First-principles data

- Ge2 Si3 Sn1 (I-4m2), +1.2% uniaxial strain parallel to [001]: LDA (remark: doubtful: the gap is so narrow that the bands may be crossed or inverted) calculated band gap 0.14 eV
- Cd2 Mg1 S1 Se1 Te1 (Cm), biaxially strained by +1% in the (001) plane: LDA calculated band gap 0.83 eV
- Cu1 La1 Se2 (Pmma): HSE06 calculated band gap 0.82 eV
- Mg1 O1 (P3m1): HSE06 calculated band gap 5.22 eV [measured: Mg1 O1 (rocksalt, Fm-3m): band gap 7.5 eV (direct)]
- ordered MgS0.5Se0.5 (I-42d), biaxially strained by -3% in the (001) plane: HSE06 calculated band gap 4.06 eV
- InSi5 (P4/mmm), on the lattice of InAl5: r2SCAN calculated band gap 0.00 eV
- NbPd2Al (P4/mmm), at 6 GPa: HSE06 calculated band gap 0.00 eV
- Ag3 Ca2 Sc1 (P4/mmm): HSE06 calculated band gap 0.00 eV
- Li2Ta2SeS3 (P3m1), +1.5% uniaxial strain along [1-100]: HISS calculated band gap 1.19 eV
- Cs1 In1 Te2 (C2): r2SCAN calculated band gap 2.05 eV [measured: Cs1 In1 Te2 (I4/mcm): band gap 2.16 eV]
- Ge1 Pb1 Te4 (I422), biaxially strained by +0.5% in the (001) plane: r2SCAN calculated band gap 0.00 eV
- α-PtO2 (P63mc), +2% (0001) biaxial strain, out-of-plane dimension fixed: B3LYP calculated band gap 2.98 eV [measured: PtO2 (P-3m1): band gap 1.8 eV (nanostructure, quoted from Jin et al.)]
- S4 Sn3 Te4 Ti1 (P2/m): HSE12 calculated band gap 0.00 eV
- Ga2O3 (Pnnm): HSE06 calculated band gap 3.42 eV [measured: Ga2O3 (monoclinic, C2/m): band gap 4.9 eV]
- Br2 Cl1 H1 Na4 (P2/m): HSE06 calculated band gap 4.88 eV
- Ge1 Mg2 O4 (Fddd): HSE06 calculated band gap 4.97 eV [measured: Ge1 Mg2 O4 (spinel, Fd-3m): optical gap 5.1 eV (film, spectroscopic ellipsometry)]
- Ba1 Bi1 In1 S5 Sr1 (Cmc21): rev-vdW-DF2 calculated band gap 1.51 eV
- Pd2 Pt1 Ta1 (P4/mmm): HSE06 calculated band gap 0.00 eV
- In1 P1 S3 Se1 (P1), -3% uniaxial strain parallel to [001]: r2SCAN calculated band gap 2.49 eV
- Cu2 La1 Lu1 O2 Se2 (P4mm), biaxially strained by -1% in the (100) plane: HSE06 calculated band gap 2.12 eV
- Li3LaSb2 (P-3m1): LC-ωPBE calculated band gap 4.10 eV
- Hf1 O6 Pt2 (P-31m): B3LYP calculated band gap 3.51 eV
- S3 Sb1 Y1 (P21/m): r2SCAN calculated band gap 1.01 eV
- Na2TlPSe4 (I-42m): AM05 calculated band gap 1.91 eV